r2SCAN meta-GGA run on Pb2CdSnTe4 in Cccm, -1.6% uniaxial strain along [100] finished: volume per atom = 32.2 Å^3/atom
r2SCAN meta-GGA run on ordered SnS₀.₂Se₀.₈ in No. 12 finished: volume per atom = 26.7 Å^3/atom
CHGNet 0.3.0 (machine-learned potential) run on RbZnAuTe2 in Cmme finished: volume per atom = 35.6 Å^3/atom
vdW-DF3-opt1 run on NiAs-type vanadium monosulfide, at 7.5 GPa finished: volume per atom = 12.5 Å^3/atom [observed: VS (P63/mmc) at ambient pressure: volume = 14.21 Å³/atom (diffraction)]
PET-OMat-S (machine-learned potential) run on LaPtGa5 in P4/mmm finished: volume per atom = 20.3 Å^3/atom
MACE-MPA-0 (machine-learned potential) run on Sr2IrBiO6 in P-1 (remark: not the ground state) finished: volume per atom = 14.7 Å^3/atom
MACE-MPA-0 (machine-learned potential) run on TiVAs in P-62m finished: volume per atom = 14.6 Å^3/atom
optPBE-vdW run on calcium hexafluorosilicate in No. 148 finished: volume per atom = 13.2 Å^3/atom
PET-OMat-S (machine-learned potential) run on Sc₅In₄Ge in No. 123, +3% biaxial strain in the (110) plane finished: volume per atom = 22.5 Å^3/atom
HISS run on Nb3C2 in Cmcm finished: volume per atom = 12.3 Å^3/atom
PET-OMat-S (machine-learned potential) run on carbon dioxide in No. 180 finished: volume per atom = 8.3 Å^3/atom [observed: CO2 (Pa-3): volume = 14.82 Å³/atom (150 K, diffraction)]
DFT (PBEsol) run on Ga₄B₂As₅Sb in No. 156 finished: volume per atom = 20.5 Å^3/atom
DFT-LDA run on RbAlS₂ in No. 15 finished: volume per atom = 25.8 Å^3/atom
DFT (PBEsol) run on Na₄CdAs₂ in No. 166, -1.2% biaxial strain in the (0001) plane finished: volume per atom = 27.5 Å^3/atom
SevenNet-0+D3(BJ) (machine-learned potential) run on CsNa₂TaSe₃S in No. 8 (remark: doubtful: it relaxed to a cell whose proportions differ from the given one's by over 8%) finished: volume per atom = 29.3 Å^3/atom
PET-MAD-S 1.6 (machine-learned potential) run on Y4BSeS2 in Cmmm finished: volume per atom = 21.8 Å^3/atom
r2SCAN meta-GGA run on Nb4Mo3Ni2 in P-3m1, -1.5% uniaxial strain along [1-100] finished: volume per atom = 15.6 Å^3/atom
SG4 run on Ca₈Cu in No. 225 finished: volume per atom = 38.4 Å^3/atom
r2SCAN meta-GGA run on Pu2C3-type yttrium sesquicarbide, +0.8% uniaxial strain along [001] finished: volume per atom = 14.1 Å^3/atom
PET-MAD-S 1.6 (machine-learned potential) run on ordered Cd₀.₅Hg₀.₅S₀.₂₅Se₀.₇₅ in No. 160 finished: volume per atom = 28.4 Å^3/atom
DFT (PBEsol) run on ordered Mg₀.₂₅Cd₀.₂₅Hg₀.₅Se in No. 156, P3m1 order with 30% unlike pairs finished: volume per atom = 28.1 Å^3/atom
r2SCAN+D3(BJ) run on α-O in C2/m, started as C2/m finished: volume per atom = 17.8 Å^3/atom
TPSS run on FeIr4Si2 in R-3m finished: volume per atom = 14.0 Å^3/atom
MACE-MPA-0 (machine-learned potential) run on Cu₆InO₈ in No. 225 finished: volume per atom = 13.4 Å^3/atom
r2SCAN+D3(BJ) run on PCl5 in P21/c finished: volume per atom = 27.9 Å^3/atom
WC run on half-Heusler YNiBi finished: volume per atom = 21.8 Å^3/atom
DFT-LDA run on ReNi7 in Fm-3m (remark: doubtful) finished: volume per atom = 10.6 Å^3/atom
DFT (PBEsol) run on YSc2P3 in I4/mmm finished: volume per atom = 19.5 Å^3/atom
DFT (PBEsol) run on PbSnCdTe₃ in No. 44 finished: volume per atom = 30.2 Å^3/atom
GFN1-xTB (tight binding) run on Sn3Ge2Si3 in P3m1, at 2 GPa finished: volume per atom = 25.5 Å^3/atom
vdW-DF-C09 run on Hf₃Nb₄N₇ in No. 12 finished: volume per atom = 11.1 Å^3/atom
r2SCAN meta-GGA run on Nb₂PdSe₄ in No. 12 finished: volume per atom = 20.1 Å^3/atom